Computed values

| formula | space group | system | experimental value | functional | remark | atomic volume [A^3/atom] |
|---|---|---|---|---|---|---|
| Cs2LiLuCl6 | #225 | - | - | GGA-PBEsol | - | 27.1 |
| Ba2TiPbO6 | #38 | - | - | GGA-PBEsol | - | 14.4 |
| Hf3NbC4 | Pm-3m | at 8 GPa | - | LDA | - | 11.3 |
| CsCl-type ScAl | - | -2.4% biaxial strain in the (001) plane | - | GGA-PBE | - | 19.1 |
| cubic perovskite cesium magnesium fluoride | - | - | - | GGA-PBE | - | 15.5 |
| InGaS3 | #161 | - | - | SevenNet-0 (machine-learned potential) | - | 21.5 |
| TaRuN2 | #174 | - | - | GGA-PBE | - | 11.1 |
| AuIn4 | #12 | - | - | GGA-PBEsol | - | 23.8 |
| CsNiAs2Te7 | #5 | - | - | MACE-MPA-0 (machine-learned potential) | doubtful: it relaxed to a cell whose proportions differ from the given one's by over 8% | 35.6 |
| HfWN2 | #156 | - | - | GGA-PBEsol | - | 12.9 |
| TiGeSi | #22 | - | - | PET-OMat-S (machine-learned potential) | - | 15.2 |
| stannite copper manganese tin sulfide | - | +0.75% biaxial strain in the (100) plane | - | PET-OMat-S (machine-learned potential) | - | 20.7 |
| Nb2CIn MAX phase | #194 | - | - | SevenNet-0 (machine-learned potential) | - | 16.2 |
| fluorite silicon dioxide | - | - | SiO2 (P3121): volume 12.62 Å³/atom (diffraction) | r²SCAN | - | 7.8 |
| Pb2SnTiO6 | #99 | - | - | GGA-PBEsol | - | 13.2 |
| InScAsCl | R3m | at 8 GPa | - | r²SCAN+rVV10 | - | 23.5 |
| Hf3CoPd2Ge3 | #38 | - | - | SevenNet-0 (machine-learned potential) | - | 16.5 |
| lanthanum zirconate | #227 | +3% uniaxial strain along [001] | unstrained La2Zr2O7 (Fd-3m): volume 14.26 Å³/atom (diffraction) | r²SCAN | - | 14.5 |
| ordered Si1.5Ge0.5C | #156 | at 1.5 GPa | - | rev-vdW-DF2 | - | 13.7 |
| Tl | P63/mmc | - | volume 28.57 Å³/atom (297 K, diffraction) | PET-OMat-S (machine-learned potential) | - | 31.5 |
| hafnium germanate | #65 | - | HfGeO4 (I41/a): volume 10.34 Å³/atom (diffraction) | WC | - | 11.1 |
| HfSiC2 | #186 | - | - | GGA-PBEsol | - | 13.0 |
| rutile ZnF2 | P42/mnm | - | volume 11.55 Å³/atom (diffraction) | PBE+D3(BJ) | - | 12.0 |
| orthorhombic zinc monoarsenide | - | +2.4% uniaxial strain along [010] | unstrained ZnAs (Pbca): volume 19.46 Å³/atom (100 K, diffraction) | PET-OMat-S (machine-learned potential) | - | 20.4 |
| CoPt2Si6 | P-3m1 | - | - | GGA-PBEsol | - | 14.7 |
| cobalt aluminide | #198 | +0.5% uniaxial strain along [001] | - | EAM (force field) | - | 14.0 |
| B2 AuZn | Pm-3m | at 12 GPa | AuZn (Pm-3m) at ambient pressure: volume 16.23 Å³/atom (diffraction) | r²SCAN | - | 14.6 |
| ordered Ga0.25Al0.75N | #156 | +3% biaxial strain in the (0001) plane | - | PW91 | - | 11.5 |
| CaHg2Sb2 | I4/mmm | - | - | PBE+D3(BJ) | - | 28.6 |
| Al5InN6 | #164 | - | - | SevenNet-0 (machine-learned potential) | - | 9.0 |
| Mg4CdCuO6 | #10 | - | - | PET-OMat-S (machine-learned potential) | - | 10.5 |
| Sc2CuGa8 | #123 | - | - | PET-OMat-S (machine-learned potential) | - | 17.4 |